r²SCAN gives Pt3RhHf2 (P4mm, no. 99) a density of states within about 0.2 eV of the Fermi level of 0.712 states/eV per atom.

AM05 gives Ga3YN4 (Pmm2, no. 25) a mean electronic relative permittivity of 6.675 and a long-wavelength refractive index (mean over directions) of 2.584.

r²SCAN+rVV10 predicts that SnPbSSe (R-3m, no. 166) has a volume of 26.5 Å³/atom.

r²SCAN gives PbSn2Si5 (P-42m, no. 111) ([001] axis strained by -2.25%, remaining dimensions unchanged) an energy relative to the unstrained cell of 4.497 meV/atom and a uniaxial stress, positive in tension of -2.488 GPa.

GGA-PBEsol predicts that Sr2Ru4Si2AsP (Amm2) (-3% uniaxial strain along [010], other dimensions held) has a lowest optical phonon at the zone centre (negative if imaginary) of 122.2 cm⁻¹.

r²SCAN predicts that PdIn2 (P4/mmm) has a phonon-limited resistivity at 300 K of 11.0 μΩ cm.

LDA gives CaCuAl (P4/nmm) a formation energy of -0.28 eV/atom.

GGA-PBEsol gives Pd3Cs2Se4 (Fmmm, no. 69) (remark: without LO-TO splitting) a highest zone-center phonon frequency of 255 cm-1.

LDA predicts that MgZn2O3 (I-4m2) (+2% biaxial strain in the (001) plane, other dimensions held) has an energy relative to the unstrained cell of 8.916 meV/atom and a mean in-plane stress, positive in tension of 6.013 GPa.

LDA gives Pb3SrSe4 (Cmmm, no. 65) a volume of 28.0 Å³/atom.

LDA predicts that LaZnSi (I41md) has a theoretical band gap of 0.00 eV.

HSE06+D3(BJ) predicts that CdAuI3 (C2/m, no. 12) has a bulk modulus of 25 GPa.

GGA-PBEsol gives AlCuNiZr (P-6m2, no. 187) a density of states within about 0.2 eV of the Fermi level of 0.615 states/eV per atom, a shear modulus (Hill average) of 70.08 GPa, a Young's modulus (Hill average) of 182.1 GPa, an energy relative to the F-43m structure of 4.48 meV/atom, a Poisson's ratio (Hill average) of 0.299 and a longitudinal speed of sound in a polycrystal of 5.988 km/s.

Measurements on unstrained GaSe (P63mc) find a volume of 24.41 Å³/atom (diffraction). CHGNet 0.3.0+D3(BJ) (machine-learned potential) predicts that δ-GaSe (P63mc, no. 186) (uniaxial strain ε = +2% along [11-20]) has a volume of 23.9 Å³/atom.

When NaZnSb (P4/nmm) is measured, the volume is 24.61 Å³/atom (diffraction). TPSSh gives half-Heusler NaZnSb (F-43m) a volume of 23.1 Å³/atom.

GGA-PBEsol gives Al5Sb3As2 (Cm, no. 8) ((001)-plane biaxial strain: +2.25%) a lowest optical phonon at the zone centre (negative if imaginary) of 59.12 cm⁻¹.

GGA-PBEsol gives YLaRbKTeS3 (Pm, no. 6) a mean electronic relative permittivity of 5.414 and a long-wavelength refractive index (mean over directions) of 2.327.

mBEEF predicts that LuYSi2O7 (C2, no. 5) has a volume of 12.9 Å³/atom.

HSE predicts that Sc2InGaO6 (P-3m1) (at 6 GPa) has a change in volume of -3.168 %.

TM predicts that Al3Cu2Ta3 (P3m1, no. 156) (remark: doubtful: it includes the strain energy of another functional's geometry) has a formation energy of 0.04 eV/atom.

GW (G₀W₀@HSE06) predicts that Sr3Ti2ZrO9 (P-3m1) (+2.4% biaxial strain in the (0001) plane) has a theoretical band gap of 3.94 eV.

HSEsol gives CsI2 (C2/m, no. 12) a volume of 53.6 Å³/atom.

HSE predicts that Ga5P4Sb (Imm2, no. 44) ((100)-plane biaxial strain: -0.5%) has a theoretical band gap of 1.36 eV.

r²SCAN+rVV10 predicts that Ge2SeTe (R3m, no. 160) (uniaxial strain ε = +1.5% along [1-100]) has an energy relative to the unstrained cell of 1.066 meV/atom and a uniaxial stress, positive in tension of 0.850 GPa.

evGW0@r²SCAN gives ZnMgTe2 (Pmc21, no. 26) a theoretical band gap of 3.13 eV.

PET-OMat-S (machine-learned potential) gives Pt3ZnY2 (R-3m, no. 166) (lattice parameters set to Y2ZnNi3 values) (remark: without LO-TO splitting) a highest zone-center phonon frequency of 322 cm-1.

PBEsol+DMFT gives SnMn2S4 (Cmmm, no. 65) a largest lasting moment of a d shell in the paramagnet of 4.783 μB and a largest instantaneous moment of a d shell of 4.806 μB.

r²SCAN+D3(BJ) predicts that AgCaSeI (R-3m, no. 166) (remark: without LO-TO splitting) has a highest zone-center phonon frequency of 240 cm-1.

EAM (force field) gives Al3PtTi2 (Cmmm, no. 65) (remark: doubtful: it relaxed to a cell whose proportions differ from the given one's by over 8%) a shear modulus (Hill average) of 29.88 GPa, a Young's modulus (Hill average) of 82.11 GPa, a Poisson's ratio (Hill average) of 0.374, a longitudinal speed of sound in a polycrystal of 4.873 km/s, a transverse speed of sound in a polycrystal of 2.188 km/s and an elastic Debye temperature of 288.7 K.

HSE predicts that Cd5ZnSSe5 (R3) (+1% biaxial strain in the (0001) plane) has a theoretical smallest direct gap of 1.740 eV, an energy relative to the unstrained cell of 1.570 meV/atom and a mean in-plane stress, positive in tension of 0.913 GPa.

r²SCAN gives In2MgSeS3 (P1, no. 1) a mean electronic relative permittivity of 5.093 and a long-wavelength refractive index (mean over directions) of 2.257.

GGA-PBEsol predicts that YLa3O6 (P3m1, no. 156) has a lowest optical phonon at the zone centre (negative if imaginary) of 65.78 cm⁻¹, a mean lattice thermal conductivity at 300 K of 2.727 W/(m K), a lattice thermal conductivity across the c axis at 300 K of 2.824 W/(m K), a lattice thermal conductivity along the c axis at 300 K of 2.534 W/(m K) and a mean lattice thermal conductivity at 300 K with a single isotope of each element of 2.728 W/(m K).